Computed values

Q: What does MACE-MPA-0 (machine-learned potential) give for ScAgGa (P-6m2)?
A: The shear modulus (Hill average) is 41.78 GPa, the Young's modulus (Hill average) is 106.5 GPa, the elastic constant C11 is 169.4 GPa, the elastic constant C12 is 71.33 GPa, the elastic constant C13 is 37.26 GPa and the elastic constant C33 is 108.5 GPa.

Q: What does r2SCAN give for NbTiN (P31m) (at the lattice parameters of NbVN)?
A: The mean distance to the nearest neighbour is 2.061 Å and the mean distance from the Ti site to its 3 nearest neighbours is 2.030 Å.

Q: What does rMS-RPBEl give for Pd5Ag3 (Cmmm)?
A: The volume is 15.6 Å³/atom.

Q: What does r2SCAN give for CsScS2 (C2/c)?
A: The formation energy is -1.89 eV/atom.

Task: estimate the HSE06 result for BT2 (C2).
Answer: formation energy -3.25 eV/atom

Q: What does mBEEF give for BaSrZnCd3Al2Si2 (P1) (remark: doubtful: it includes the strain energy of another functional's geometry)?
A: The energy of mixing from Sr2ZnCd3Al2Si2 and Ba2ZnCd3Al2Si2 in the C2 structure is 4.092 meV/atom.

Q: What does PET-OMat-S (machine-learned potential) give for La2NiCuGe2 (P-6m2)?
A: The formation energy is -0.69 eV/atom.

Task: estimate the LDA result for ZrNbAl (I4/mmm).
Answer: density of states within about 0.4 eV of the Fermi level 0.855 states/eV per atom

Q: What does PBEsol give for KBa2PO (P4/mmm)?
A: The elastic Debye temperature is 274.3 K.

Task: estimate the PET-OMat-S (machine-learned potential) result for TiCuPtAl (F-43m).
Answer: elastic constant C44 85.39 GPa and Poisson's ratio (Hill average) 0.389

Task: estimate the r2SCAN result for NaCaLaBr6 (P3) ((11-20) biaxial strain, ε = -1.5%).
Answer: lowest optical phonon at the zone centre (negative if imaginary) 47.52 cm⁻¹, mean electronic relative permittivity 3.846 and long-wavelength refractive index (mean over directions) 1.961

Q: What does SCAN+rVV10 give for cubic cadmium(II) telluride (+3% strain applied along the [110] axis)?
A: The volume is 34.7 Å³/atom.
In the lab, unstrained CdTe (F-43m) shows a volume of 34.01 Å³/atom (diffraction).

Q: What does PET-MAD-S 1.6 (machine-learned potential) give for NaScIn2Cl6 (R3)?
A: The formation energy is -1.81 eV/atom.

Task: estimate the PBEsol result for Pt5InGe (P4/mmm).
Answer: formation energy -0.40 eV/atom

Q: What does LDA give for HfVAl6 (P4/mmm)?
A: The density of states within about 0.2 eV of the Fermi level is 0.284 states/eV per atom.

Q: What does HSE06 give for Nb2Ga (I4/mmm) (remark: doubtful: it includes the strain energy of another functional's geometry)?
A: The formation energy is -0.26 eV/atom.

Task: estimate the rev-vdW-DF2 result for AuSn2 (Pnnm) ((010) biaxial strain, ε∥ = +4.5%, ε⊥ = 0).
Answer: density of states within about 0.2 eV of the Fermi level 0.487 states/eV per atom, energy relative to the unstrained cell 32.87 meV/atom and mean in-plane stress, positive in tension 3.819 GPa

Task: estimate the PBEsol result for Hf3Ge3N8 (R-3m).
Answer: hole mass (harmonic mean over directions) 0.714 m_e, shear modulus (Hill average) 85.70 GPa, Young's modulus (Hill average) 226.8 GPa, highest zone-centre vibration of the computed cell 842.2 cm⁻¹, energy of mixing from Ge3N4 and Hf3N4 in the Fd-3m structure 180.0 meV/atom and Poisson's ratio (Hill average) 0.323

Task: estimate the MS-B86bl result for Cu2Ga2Se3S (C2).
Answer: mean electron effective mass 0.07 m_e

Task: estimate the r2SCAN result for Sc2PS (C2/m).
Answer: volume 18.3 Å³/atom

Task: estimate the HSE06+BSE result for BaPb2F6 (Immm) (at a pressure of 10 GPa).
Answer: binding energy of the lowest direct exciton 0.996 eV, energy of the lowest bright exciton 5.228 eV and refractive index at 589 nm with excitons 1.915

Task: estimate the PBEsol result for MgAg2SnTe4 (I-4) (-2.4% strain applied along the [100] axis).
Answer: lowest optical phonon at the zone centre (negative if imaginary) 27.52 cm⁻¹

Q: What does PET-OMat-S (machine-learned potential) give for Mg2CdSe2Te (Cmc21) (-2% strain applied along the [100] axis)?
A: The volume is 29.8 Å³/atom.

Q: What does GW (G0W0@PBEsol) give for RbK4CuO2S (P4/mmm)?
A: The calculated band gap is 2.62 eV.

Q: What does optB88-vdW give for Y2Si (Cmcm)?
A: The formation energy is -0.59 eV/atom.

Q: What does HSE06+D3(BJ) give for SbGaSe2Te (Cm) (remark: doubtful: it relaxed to a cell whose proportions differ from the given one's by over 8%)?
A: The volume is 24.7 Å³/atom.

Q: What does HSE06 give for Mg3HgZn2Te6 (P3m1)?
A: The formation energy is -0.75 eV/atom.

Q: What does DSH give for RbC (P-62m)?
A: The calculated band gap is 6.86 eV.

Q: What does HSE06 give for TiNbSi2 (C2/m)?
A: The density of states within about 0.2 eV of the Fermi level is 0.394 states/eV per atom and the mean Fermi velocity is 5.924 10⁵ m/s.

Q: What does vdW-DF2 give for LaCuSi (I-4m2)?
A: The volume is 23.1 Å³/atom.
Experiment gives LaCuSi (P63/mmc) a volume of 21.41 Å³/atom (diffraction).

Q: What does PBEsol give for Zr2CrN (R-3m)?
A: The longitudinal speed of sound in a polycrystal is 5.605 km/s, the transverse speed of sound in a polycrystal is 2.996 km/s and the elastic Debye temperature is 404.4 K.

Q: What does RPA@r²SCAN give for ScZrRuAu (P4mm)?
A: The formation energy is -0.64 eV/atom.